First-principles data

Crystal  Space group  experiment  Method  Result
LiIn4AlSe3S5  R3m  -  r2SCAN+rVV10  bulk modulus 67 GPa
LiScPt  Cmcm  -  r2SCAN  phonon-limited resistivity at 300 K along the best direction in r2SCAN 34.55 μΩ cm; ratio of the highest to the lowest resistivity by direction in r2SCAN 1.16; phonon-limited resistivity at 77 K by Ziman's formula in r2SCAN 6.10 μΩ cm; rise of the phonon-limited resistivity with temperature at 300 K in r2SCAN 0.367 % per K; Drude lifetime of the electrons at 300 K in r2SCAN 12.9 fs; plasma energy in r2SCAN 3.23 eV
rhombohedral MoV3NbHf  R3m, #160  -  r2SCAN  density 8.98 g/cm³; cohesive energy 5.49 eV/atom; states at Fermi level 1.506 per eV per atom
orthorhombic palladium(IV) oxide  Pbcn, #60  -  HSE06  theoretical band gap 1.9 eV
cubic ZnAgPdDy  F-43m, #216  -  PBEsol  density 10.20 g/cm³; states at Fermi level 0.57 per eV per atom
c-diindium trioxide  -  band gap 2.9 eV (cubic bixbyite)  r2SCAN  theoretical band gap 1.7 eV
triclinic V2TiCrRbO8  P-1, #2  -  r2SCAN+U  largest atomic moment 2.40 μB; magnetisation 0.39 T; lead of parallel spins over the best other order 2 meV per magnetic atom
Pb6TeO12  R3  -  r2SCAN  bulk modulus 96 GPa